Computed values

Calculations on monoclinic Ge3Si7 (space group Cm) (biaxial ε∥ = -2%, (100) plane) with LDA (remark: doubtful: the gap is so narrow that the bands may be inverted) yield an orientationally averaged effective hole mass (harmonic average) of 0.176 m0.
With r2SCAN+D3(BJ)-ATM, we obtain for hexagonal WMoS2Se2 (space group P-6m2) a calculated bandgap of 0.91 eV. In experiments on WMoS2Se2 (alloy, P63/mmc), the optical gap is 1.74 eV (nanostructure, UV-Vis absorbance).